{"formula": "PdCoO2 delafossite", "case": "-1.6% (10-10) biaxial strain", "xc": "DFT (PBEsol)", "frequency of the lowest Γ-point optical mode (negative values denote imaginary frequencies) [1/cm]": 163.2}
{"formula": "Cu3VS3Se", "sg": "R3m", "case": "+0.75% uniaxial strain along [11-20]", "xc": "DFT (PBEsol)", "frequency of the lowest Γ-point optical mode (negative values denote imaginary frequencies) [1/cm]": 88.32, "average electronic part of the relative permittivity": 7.891, "n_avg (long-wavelength limit, mean over directions)": 2.809}
{"formula": "hexagonal VSi2", "xc": "HISS", "frequency of the lowest Γ-point optical mode (negative values denote imaginary frequencies) [1/cm]": 170.8}
{"formula": "Sr3CaSe8", "sg": "P2", "xc": "HSE06 hybrid DFT", "frequency of the lowest Γ-point optical mode (negative values denote imaginary frequencies) [1/cm]": 52.46}
{"formula": "TeF6", "sg": "Im-3m", "case": "pressurized to 8 GPa", "xc": "CHGNet 0.3.0+D3(BJ) (machine-learned potential)", "frequency of the lowest Γ-point optical mode (negative values denote imaginary frequencies) [1/cm]": -154.4}
{"formula": "BaInGa3", "sg": "I-4m2", "case": "+2% (001) biaxial strain", "xc": "DFT (PBEsol)", "frequency of the lowest Γ-point optical mode (negative values denote imaginary frequencies) [1/cm]": 50.39}
{"formula": "ZrGeO4", "sg": "Cmmm", "xc": "DFT (PBEsol)", "frequency of the lowest Γ-point optical mode (negative values denote imaginary frequencies) [1/cm]": 122.6, "average electronic part of the relative permittivity": 4.936, "n_avg (long-wavelength limit, mean over directions)": 2.222}
{"formula": "Cd2SnSiAs4", "sg": "I-42m", "case": "uniaxial strain ε = +3.6% along [100]", "xc": "DFT (PBEsol)", "frequency of the lowest Γ-point optical mode (negative values denote imaginary frequencies) [1/cm]": 43.83}
{"formula": "stannite-type Cu2HgGeS4", "case": "uniaxial strain ε = -1.5% along [110]", "xc": "MACE-MPA-0 (machine-learned potential)", "frequency of the lowest Γ-point optical mode (negative values denote imaginary frequencies) [1/cm]": 40.77}
{"formula": "K2ThCu2S4", "sg": "C2/m", "case": "+0.5% biaxial strain in the (100) plane", "xc": "r2SCAN meta-GGA", "frequency of the lowest Γ-point optical mode (negative values denote imaginary frequencies) [1/cm]": 71.29, "average electronic part of the relative permittivity": 5.305, "n_avg (long-wavelength limit, mean over directions)": 2.303}
{"formula": "Cd7Se3Te4", "sg": "R3m", "xc": "r2SCAN meta-GGA", "frequency of the lowest Γ-point optical mode (negative values denote imaginary frequencies) [1/cm]": 17.05}
{"formula": "Cd4SSe3", "sg": "R3m", "case": "-1% biaxial strain in the (0001) plane", "xc": "DFT (PBEsol)", "frequency of the lowest Γ-point optical mode (negative values denote imaginary frequencies) [1/cm]": 27.00}
{"formula": "Ti2AgAl3", "sg": "Cmmm", "case": "-0.75% (010) biaxial strain", "xc": "EAM (force field)", "remark": "doubtful: it relaxed to a cell whose proportions differ from the given one's by over 8%", "frequency of the lowest Γ-point optical mode (negative values denote imaginary frequencies) [1/cm]": 97.51}
{"formula": "rutile GeO2", "sg": "P42/mnm", "case": "+3% shear strain between [001] and [110]", "xc": "vdW-DF-C09", "frequency of the lowest Γ-point optical mode (negative values denote imaginary frequencies) [1/cm]": 100.2}
{"formula": "CoPt2Ni", "sg": "P4/mmm", "xc": "r2SCAN meta-GGA", "frequency of the lowest Γ-point optical mode (negative values denote imaginary frequencies) [1/cm]": 104.2}
{"formula": "CaZnBr2", "sg": "R-3m", "case": "constrained to the CaHgBr2 lattice", "xc": "DFT (PBEsol)", "frequency of the lowest Γ-point optical mode (negative values denote imaginary frequencies) [1/cm]": 17.73, "average electronic part of the relative permittivity": 3.837, "n_avg (long-wavelength limit, mean over directions)": 1.959, "extraordinary minus ordinary refractive index": -0.093}
{"formula": "KTaO3", "sg": "Pm-3m", "experiment": "thermal conductivity 13.4 W/(m K) (300 K, 3-omega)", "xc": "PET-OMAD-S (machine-learned potential)", "frequency of the lowest Γ-point optical mode (negative values denote imaginary frequencies) [1/cm]": 108.3, "direction-averaged lattice contribution to the thermal conductivity at 300 K [W/mK]": 15.26, "mean phonon thermal conductivity κph at 300 K, excluding phonon-isotope scattering [W/mK]": 15.34}
{"formula": "Al5P2As2Sb", "sg": "Imm2", "xc": "r2SCAN meta-GGA", "frequency of the lowest Γ-point optical mode (negative values denote imaginary frequencies) [1/cm]": 72.07, "direction-averaged lattice contribution to the thermal conductivity at 300 K [W/mK]": 30.74, "mean phonon thermal conductivity κph at 300 K, excluding phonon-isotope scattering [W/mK]": 31.02}
{"formula": "Fe2InB2", "sg": "Cmmm", "case": "on the lattice of Fe2AlB2", "xc": "r2SCAN meta-GGA", "frequency of the lowest Γ-point optical mode (negative values denote imaginary frequencies) [1/cm]": 167.2}
{"formula": "RbAgC2", "sg": "P4/mmm", "case": "constrained to the KAgC2 lattice", "xc": "DFT (PBEsol)", "frequency of the lowest Γ-point optical mode (negative values denote imaginary frequencies) [1/cm]": 38.89, "average electronic part of the relative permittivity": 3.661, "n_avg (long-wavelength limit, mean over directions)": 1.913, "extraordinary minus ordinary refractive index": 0.513}
{"formula": "alpha-PbO2-type SnO2", "experiment": "SnO2 (P42/mnm): thermal conductivity 0.302 W/(cm K), or 30.2 W/(m K) (ceramic, 310.5 K, 98 wt% SnO2, bulk density 6.56 g/cm3)", "xc": "DFT (PBEsol)", "frequency of the lowest Γ-point optical mode (negative values denote imaginary frequencies) [1/cm]": 135.7, "direction-averaged lattice contribution to the thermal conductivity at 300 K [W/mK]": 22.83, "mean phonon thermal conductivity κph at 300 K, excluding phonon-isotope scattering [W/mK]": 23.57}
{"formula": "Si2GeSn", "sg": "Pmm2", "xc": "DFT (PBEsol)", "frequency of the lowest Γ-point optical mode (negative values denote imaginary frequencies) [1/cm]": 36.05}
{"formula": "Ba3MoO6", "sg": "C2/m", "case": "+0.75% biaxial strain in the (001) plane", "xc": "DFT (PBEsol)", "frequency of the lowest Γ-point optical mode (negative values denote imaginary frequencies) [1/cm]": 48.93, "average electronic part of the relative permittivity": 4.938, "n_avg (long-wavelength limit, mean over directions)": 2.222}
{"formula": "La2PdSi3", "sg": "Pmm2", "xc": "HSE06 hybrid DFT", "frequency of the lowest Γ-point optical mode (negative values denote imaginary frequencies) [1/cm]": 90.51}
{"formula": "Ga3AlPAs3", "sg": "Pmm2", "xc": "r2SCAN meta-GGA", "frequency of the lowest Γ-point optical mode (negative values denote imaginary frequencies) [1/cm]": 73.11, "average electronic part of the relative permittivity": 10.12, "n_avg (long-wavelength limit, mean over directions)": 3.181}
{"formula": "RaMg2S2O", "sg": "Immm", "xc": "PET-MAD-S 1.6 (machine-learned potential)", "frequency of the lowest Γ-point optical mode (negative values denote imaginary frequencies) [1/cm]": -75.85}
{"formula": "Rb2MgGeTe4", "sg": "I-42m", "case": "+1.6% (100) biaxial strain", "xc": "r2SCAN meta-GGA", "frequency of the lowest Γ-point optical mode (negative values denote imaginary frequencies) [1/cm]": 45.49}
{"formula": "Cd3ZnS2Se2", "sg": "R3m", "xc": "HISS", "frequency of the lowest Γ-point optical mode (negative values denote imaginary frequencies) [1/cm]": 32.22}
{"formula": "Ta3Ir5", "sg": "Amm2", "case": "pressurized to 12 GPa", "xc": "r2SCAN meta-GGA", "frequency of the lowest Γ-point optical mode (negative values denote imaginary frequencies) [1/cm]": 89.05}
{"formula": "Ag4ZrTe3S", "sg": "Cm", "case": "constrained to the Ag4TiTe3S lattice", "xc": "DFT (PBEsol)", "frequency of the lowest Γ-point optical mode (negative values denote imaginary frequencies) [1/cm]": 30.00}
{"formula": "Sc4GaN5", "sg": "Immm", "xc": "SevenNet-0 (machine-learned potential)", "frequency of the lowest Γ-point optical mode (negative values denote imaginary frequencies) [1/cm]": 109.8}
{"formula": "HfZrCoNi", "sg": "Amm2", "case": "+2% biaxial strain parallel to (001), zero out-of-plane strain", "xc": "PET-OMat-S (machine-learned potential)", "frequency of the lowest Γ-point optical mode (negative values denote imaginary frequencies) [1/cm]": 105.0}